DFT results

Formula & Symmetry & Case & Functional & Remark & Result & experimental value \\
\hline
cubic perovskite BaZrO₃ & - & optimized from Pm-3m input geometry & GW (G0W0@PBE) & - & computed band gap 4.61 eV & band gap 5.0 eV (perovskite, powder, optical spectroscopy) \\
Ge & - & nanosheet & GFN1-xTB (tight binding) & - & lowest zone-center optical phonon frequency (negative if imaginary) -85.14 cm⁻¹ & - \\
MgHg₃S₃Se & Pm, no. 6 & under biaxial strain of -1% in the (001) plane & DFT-PBE & - & mean atomic volume 26.6 Å^3/atom & - \\
Ba₂NbTiO₆ & P4/mmm, no. 123 & under biaxial strain of -2% in the (110) plane & DFT (LDA) & - & mean atomic volume 12.5 Å^3/atom & - \\
Hf3Ta2NbC6 & C2/m & -2% biaxial strain in the (001) plane & DFT-PBE & - & mean atomic volume 11.5 Å^3/atom & - \\
Mg₄S₂SeTe & P3m1, no. 156 & under biaxial strain of -1.5% in the (0001) plane & rev-vdW-DF2 & - & computed Eg^dir 1.157 eV & - \\
Ta2NbBiO10 & Pm & - & DFT-PBE & - & mean bond length between the Bi site and its 5 nearest neighbours 2.082 angstrom & - \\
NaCrO2 & C2/m & +1.12% shear strain between [010] and [001] & MACE-MPA-0+D3(BJ) (machine-learned potential) & - & ΔE vs. the undeformed cell 0.259 meV per atom; shearing stress 0.700 GPa & - \\
ScGaMgO4 & R3m & - & DFT-PBE & - & formation energy from the elements -2.72 eV per atom & - \\
ordered Sr₀.₅Ca₀.₅Pt₅ & P6/mmm, no. 191 & lattice fixed to that of BaSrPt₁₀ & DFT (LDA) & - & DOS near EF (about ±0.4 eV) 0.765 states/eV per atom & - \\
NaLiClBr & R3m, no. 160 & - & HSE06@PBE & - & computed band gap 5.59 eV & - \\
Pb₂RuTaO₆ & Pmm2, no. 25 & - & LAK & - & DOS near EF (about ±0.2 eV) 0.205 states/eV per atom; spin polarisation near the Fermi level -98.40 %; maximum local spin moment 0.754 μB & - \\
HfSiC₂ & P3m1, no. 156 & - & DFT-PBE & - & second-order elastic constant C13 100.7 GPa; second-order elastic constant C33 336.8 GPa; second-order elastic constant C44 14.05 GPa; VRH Poisson's ratio 0.370 & - \\
PbAl₂TiO₆ & I4̄2m, no. 121 & at 20 GPa & DFT-PBE & - & mean atomic volume 9.4 Å^3/atom & - \\
Ca2PbSnF8 & P4mm & - & PBE+D3(BJ) & - & ρ 5.005 g/cc; average distance from each atom to its closest neighbor 2.267 angstrom; unit-cell parameter a 4.350 angstrom; unit-cell edge length c 9.784 angstrom; mean first-shell distance at the Ca site 2.665 angstrom & - \\
VPtS2Se2 & - & sheet, on the lattice of SnPtS2Se2 & DFT-PBEsol & - & maximum local spin moment 1.133 μB & - \\
HfZr₂N₃ & P3̄m1, no. 164 & uniaxially strained by +0.75% along [0001] & DFT-PBEsol & - & DOS near EF (about ±0.2 eV) 0.309 states/eV per atom & - \\
LiBaB₃S₆ & Cc, no. 9 & - & DFT-PBE & - & unit-cell parameter a 15.21 angstrom; b-axis length 8.904 angstrom; unit-cell edge length c 8.490 angstrom; ρ 2.402 g/cc; average distance from each atom to its closest neighbor 1.990 angstrom; angle β between the conventional lattice vectors a and c 117.4 deg & a = 15.116, b = 8.824, c = 8.179 Å (diffraction, on the paper's own axes) \\
ReRh & P4/mmm, no. 123 & - & DFT-PBE & - & unit-cell parameter a 2.695 angstrom; unit-cell edge length c 3.958 angstrom; ρ 16.70 g/cc; average distance from each atom to its closest neighbor 2.695 angstrom; distance from rhenium to the closest atom in its first coordination shell 2.695 angstrom; largest Re–ligand distance in the first coordination shell 2.747 angstrom & - \\
NbW & Cmmm, no. 65 & - & DFT-PBEsol & - & largest W–ligand distance in the first coordination shell 2.779 angstrom & - \\
Y6ScGaN8 & C2/m & - & WC & doubtful: the gap is so narrow that the bands may be inverted & hole effective mass mh* harmonically averaged over directions 0.417 m₀ & - \\
SrPtSb & P6̄m2, no. 187 & - & DFT-PBEsol & - & mean atomic volume 26.1 Å^3/atom & - \\
Ru3Ir2Co & P-3m1 & - & DFT-PBEsol & - & formation energy from the elements 0.08 eV per atom & - \\
gamma-CuCl & - & - & GFN1-xTB (tight binding) & - & mean atomic volume 20.9 Å^3/atom & volume 19.90 Å³/atom (diffraction) \\
SrAg₂ZrSn₂ & R3m, no. 160 & under biaxial strain of +1.6% in the (0001) plane & MACE-MPA-0 (machine-learned potential) & - & ΔE vs. the undeformed cell 3.923 meV per atom; mean biaxial stress (tension positive) 1.477 GPa & - \\
SrAl₄ & I4/mmm, no. 139 & - & PET-MAD-S 1.6 (machine-learned potential) & - & lowest zone-center optical phonon frequency (negative if imaginary) 93.89 cm⁻¹ & - \\
ordered Ge₂.₅Sn₀.₅N₄ & I4̄, no. 82 & - & PET-OMat-S (machine-learned potential) & - & lowest zone-center optical phonon frequency (negative if imaginary) 106.5 cm⁻¹ & - \\
L12 Pt3Ni & Pm-3m & - & DFT-PBE & - & DOS near EF (about ±0.2 eV) 1.675 states/eV per atom; spin polarisation near the Fermi level -44.61 %; arithmetic mean of the Voigt and Reuss shear moduli 86.66 GPa; Hill Young's modulus EH 233.2 GPa; second-order elastic constant C11 326.4 GPa; second-order elastic constant C12 213.5 GPa & - \\
NbN & P63mc & - & DFT (LDA) & doubtful: it includes the strain energy of another functional's geometry & formation energy from the elements -1.28 eV per atom & NbN (phase not stated): formation enthalpy -59 kcal/mol (298 K) \\
SrMg & Pm3̄m, no. 221 & - & MACE-MPA-0 (machine-learned potential) & - & mean atomic volume 36.7 Å^3/atom & - \\
CaMgAsI & Pmm2, no. 25 & - & DFT-HSE06 & - & computed Eg^dir 2.142 eV & - \\
HfO2 & P42/nmc & - & DFT-PBE & - & energy difference ΔE with respect to the Pca21 phase 25.08 meV per atom & - \\